We ran rVV10 on bismuthinite (Bi$_{2}$S$_{3}$) (space group Pnma) (remark: without LO-TO splitting) and found that its top optical phonon is 279 cm⁻¹.
When orthorhombic WTe$_{2}$ is calculated with optB88-vdW (remark: without LO-TO splitting), the top optical phonon is 227 cm⁻¹.
We ran AM05 on Ta$_{4}$AlC$_{3}$ MAX phase (remark: without LO-TO splitting) and found that its top optical phonon is 729 cm⁻¹. Measurements on it find a highest zone-centre phonon of 685 cm⁻¹ (α, highest Raman-active mode, E1g, Raman spectroscopy).
We ran revPBE+D3 on ZrSiS (space group P4/nmm) (remark: without LO-TO splitting) and found that its top optical phonon is 384 cm⁻¹. In the lab, it shows a highest zone-centre phonon of 347 cm⁻¹ (tetragonal PbFCl-type, single crystal, 300 K, Raman spectroscopy).
We ran rev-vdW-DF2 on KF (space group Fm$\bar{3}$m) (remark: without LO-TO splitting) and found that its top optical phonon is 189 cm⁻¹. As measured, it has a highest zone-centre phonon of 185.8 cm⁻¹.
We ran LAK on CdO (space group Fm$\bar{3}$m) (remark: without LO-TO splitting) and found that its top optical phonon is 245 cm⁻¹. In the lab, CdO (Fm-3m) shows a highest zone-centre phonon of 262 cm⁻¹ (rocksalt, infrared measurements).
When chalcopyrite AgGaTe$_{2}$ is calculated with SCAN (remark: without LO-TO splitting), the top optical phonon is 202 cm⁻¹.
We ran PET-OMat, harmonic, on a structure that the potential relaxed and DFT didn't on Rb$_{2}$ZrF$_{6}$ (space group P$\bar{3}$m1) (remark: without LO-TO splitting) and found that its top optical phonon is 555 cm⁻¹.
We ran revPBE+D3 on kyawthuite (BiSbO$_{4}$) (space group C2/c) (remark: without LO-TO splitting) and found that its top optical phonon is 727 cm⁻¹. Experiment gives BiSbO4 (C2/c) a highest zone-centre phonon of 783 cm⁻¹ (powder, Raman).
We ran r2SCAN+D4 on brucite (Mg(OH)$_{2}$) (remark: without LO-TO splitting) and found that its top optical phonon is 3837 cm⁻¹. Experiment gives Mg(OH)2 (P-3m1) a highest zone-centre phonon of 3698 cm⁻¹ (brucite, powder, FTIR).
When B1 SrO is calculated with BEEF-vdW (remark: without LO-TO splitting), the top optical phonon is 194 cm⁻¹. In experiments on it, the highest zone-centre phonon is 224.2 cm⁻¹ (TO mode).
We ran optB86b-vdW on Nd2Zr2O7 (space group Fd-3m) (remark: without LO-TO splitting) and found that its top optical phonon is 740 cm⁻¹.
We ran r2SCAN+D3 on CsCl-type CsI (space group Pm$\bar{3}$m) (remark: without LO-TO splitting) and found that its top optical phonon is 62 cm⁻¹. In the lab, CsI (Pm-3m) shows a highest zone-centre phonon of 63.7 cm⁻¹ (give or take 1.7).
When delafossite CuGaO$_{2}$ (space group R$\bar{3}$m) is calculated with r2SCAN+rVV10 (remark: without LO-TO splitting), the top optical phonon is 733 cm⁻¹. Experimentally, it has a highest zone-centre phonon of 729 cm⁻¹ (rhombohedral delafossite, Raman spectroscopy).
We ran rev-vdW-DF2 on spinel ZnFe$_{2}$O$_{4}$ (remark: without LO-TO splitting) and found that its top optical phonon is 686 cm⁻¹. When ZnFe2O4 (Fd-3m) is measured, the highest zone-centre phonon is 647 cm⁻¹ (spinel, 300 K, Raman spectroscopy).
When Li$_{2}$GeO$_{3}$ (space group Cmc2$_{1}$) is calculated with BEEF-vdW (remark: without LO-TO splitting), the top optical phonon is 761 cm⁻¹.